Task: estimate the HSE06 result for vacancy-ordered double perovskite Tl2ZrCl6 in Fm-3m.
Answer: calculated least direct gap 4.69 eV

Task: estimate the HSE06 result for matlockite (lead chlorofluoride) in No. 129.
Answer: calculated least direct gap 4.57 eV, density 7.00 g/cm³ and energy above competing phases -30 meV/atom
Experimentally, PbClF (P4/nmm) has a band gap of 5.2 eV (single crystal, reflection spectroscopy) and a density of 7.11 g/cm³ (single crystal).

Q: What does HSE06 give for sodium metavanadate in No. 9?
A: The calculated least direct gap is 3.61 eV.
Experiment gives NaVO3 (C2/c) a band gap of 3.1 eV (powder, 295 K, diffuse reflectance).

Task: estimate the r2SCAN+rVV10 result for HgPt4S5 in No. 13.
Answer: calculated least direct gap 0.84 eV

Q: What does HSE06 give for HgSbS3 in No. 2?
A: The calculated least direct gap is 2.19 eV.

Task: estimate the HSE06 result for Cs2PdBi2 in Cmcm.
Answer: calculated least direct gap 1.30 eV

Task: estimate the r2SCAN result for K2BiScO4 in No. 12.
Answer: calculated least direct gap 2.72 eV

Task: estimate the HSE06 result for Ag3AsBr6 in No. 12.
Answer: calculated least direct gap 2.63 eV

Task: estimate the HSE06 result for CsInSe2 in No. 140.
Answer: calculated least direct gap 2.70 eV

Q: What does rev-vdW-DF2 give for Li2MgF4 in No. 12?
A: The calculated least direct gap is 7.12 eV.

Task: estimate the HSE06 result for CuScSe2 in No. 12.
Answer: calculated least direct gap 1.61 eV

Q: What does HSE06 give for inverse perovskite Sr3SnO?
A: The calculated least direct gap is 0.18 eV.

Task: estimate the HSE06 result for alpha-lithium antimonide.
Answer: calculated least direct gap 2.49 eV, density 3.04 g/cm³ and energy above competing phases -83 meV/atom
When it is measured, the density is 2.98 g/cm³ (α, X-ray density). When Li3Sb (Fm-3m) is measured, the smallest direct gap is 3.1 eV (film, optical).

Q: What does HSE06 give for MgAl2As2 in No. 166?
A: The calculated least direct gap is 2.04 eV.

Task: estimate the HSE06 result for α-cesium antimony chloride in No. 164.
Answer: calculated least direct gap 2.99 eV
As measured, Cs3Sb2Cl9 (orthorhombic beta phase, Pnma) has an optical gap of 2.98 eV (UV-vis diffuse reflectance).

Task: estimate the HSE06 result for anatase-type tin dioxide.
Answer: calculated least direct gap 3.95 eV
Experiment gives SnO2 (P42/mnm) a band gap of 3.5 eV (approximate).

Task: estimate the HSE06 result for barium titanate in No. 108.
Answer: calculated least direct gap 3.53 eV
Measurements on BaTiO3 (tetragonal, P4mm) find a smallest direct gap of 3.13 eV (single crystal, 298 K, from k^2 extrapolation, optical absorption edge).

Task: estimate the HSE06 result for Li7Ag2As3 in No. 44.
Answer: calculated least direct gap 1.15 eV, density 4.51 g/cm³ and energy above competing phases 24 meV/atom

Q: What does HSE06 give for Rb3Ag3As2 in No. 166?
A: The calculated least direct gap is 1.91 eV.

Task: estimate the HSE06 result for TiSi2O6 in No. 96.
Answer: calculated least direct gap 6.36 eV

Q: What does HSE06 give for K2Pb2O3 in No. 155?
A: The calculated least direct gap is 2.64 eV, the density is 5.58 g/cm³ and the energy above competing phases is 29 meV/atom.
As measured, K2Pb2O3 (cubic, I213) has a density of 5.98 g/cm³.

Q: What does HSE06 give for Rb2PtS2 in No. 71?
A: The calculated least direct gap is 3.06 eV.

Task: estimate the HSE06 result for Na2SrPb2Te4 in R-3m.
Answer: calculated least direct gap 2.10 eV

Q: What does HSE06 give for K4LiNb3O10 in P63mc?
A: The calculated least direct gap is 4.38 eV.